As4SeS (Pc) by PBEsol -> atomic volume 21.0 Å3/atom
Sb2AlP3 (Cm, #8) by PBEsol -> atomic volume 19.8 Å3/atom
AlInP2 (P3m1, #156) by PBE -> atomic volume 23.5 Å3/atom
MgCdHgSe3 (P3m1) by LDA -> atomic volume 26.8 Å3/atom
zinc-blende cadmium(II) sulfide, -1.5% strain applied along the [001] axis by r2SCAN -> atomic volume 25.4 Å3/atom; vs experimental value: unstrained CdS (F-43m): volume 24.81 Å³/atom (diffraction)
Al2Ga2Sb3P (P3m1, #156), -1.5% equibiaxial strain in (0001) by PET-OMat-S (machine-learned potential) -> atomic volume 27.0 Å3/atom
Y3GaN4 (P-43m, #215) by LDA -> atomic volume 15.7 Å3/atom
Fe3Co2Ni (Cmmm) by MACE-MPA-0 (machine-learned potential) -> atomic volume 11.7 Å3/atom
rock-salt LuS (Fm-3m) by PBE -> atomic volume 19.4 Å3/atom; vs experimental value: volume 18.82 Å³/atom (diffraction)
alpha-sodium iridate by LDA -> atomic volume 10.8 Å3/atom
GaB5As6 (Pmm2), -3% uniaxial strain along [001] by MACE-MPA-0 (machine-learned potential) -> atomic volume 14.9 Å3/atom
ZrHfN (Cmmm, #65) by PBE -> atomic volume 15.8 Å3/atom
Ni2MoW (Pmm2, #25), +0.8% equibiaxial strain in (100) by PBEsol -> atomic volume 12.9 Å3/atom
AuCu3-type Ga3Sc by PBEsol -> atomic volume 16.6 Å3/atom; vs experimental value: volume 17.17 Å³/atom (diffraction)
Al5YN6 (P-3m1, #164) by PBEsol -> atomic volume 9.3 Å3/atom
fluorite-type nickel disilicide by PBE -> atomic volume 13.4 Å3/atom; vs experimental value: volume 13.17 Å³/atom (diffraction)
TaBiPb2O6 (Pmna, #53) by r2SCAN -> atomic volume 15.1 Å3/atom
Hf2TiNbN4 (Pmn21), +2% biaxial strain in the (001) plane by PBE -> atomic volume 11.3 Å3/atom
marcasite-type ruthenium diphosphide (Pnnm, #58), external pressure of 12 GPa by SevenNet-l3i5 (machine-learned potential) -> atomic volume 14.0 Å3/atom; vs experimental value: RuP2 (Pnnm) at ambient pressure: volume 14.42 Å³/atom (diffraction)
PtAg (P3m1, #156) by EAM (force field) -> atomic volume 15.8 Å3/atom
Tl2Al2SSe3 (P3m1), -2.4% uniaxial strain along [1-100] by PET-OMat-S+D3(BJ) (machine-learned potential) -> atomic volume 25.8 Å3/atom
Sn2TiZrSe8 (P2/m, #10) by PBE+D3(BJ) -> atomic volume 24.2 Å3/atom
magnesium titanium trioxide (MgTiO3) (R3m, #160) by PBEsol+U -> atomic volume 11.7 Å3/atom; vs experimental value: MgTiO3 (R-3): volume 10.25 Å³/atom (diffraction)
silver indium oxide (AgInO2) (P4/mmm, #123) by SevenNet-l3i5 (machine-learned potential) -> atomic volume 25.6 Å3/atom; vs experimental value: AgInO2 (R-3m): volume 14.63 Å³/atom (diffraction)
TaTiSi2 (Pmc21) by PBEsol -> atomic volume 14.7 Å3/atom
Na2ClBr (Amm2, #38) by PBEsol -> atomic volume 25.8 Å3/atom
AgBiBr4 (P2/m), at 1 GPa by LDA -> atomic volume 28.5 Å3/atom
Ti2NBr (Pmm2), -0.75% biaxial strain in the (001) plane by MACE-MPA-0 (machine-learned potential) -> atomic volume 14.2 Å3/atom
2H-TaS2 (P63/mmc) by r²SCAN+rVV10 -> atomic volume 19.4 Å3/atom; vs experimental value: volume 19.18 Å³/atom (diffraction)
SnAuNi2 (Fm-3m, #225) by MACE-MPA-0 (machine-learned potential) -> atomic volume 14.8 Å3/atom
MgZnO2 (P4/mmm), -2.25% biaxial strain in the (100) plane by rigid-ion Morse (force field) -> atomic volume 9.0 Å3/atom
Al2Ga3InN6 (Cm, #8) by PET-MAD-S 1.6 (machine-learned potential) -> atomic volume 11.7 Å3/atom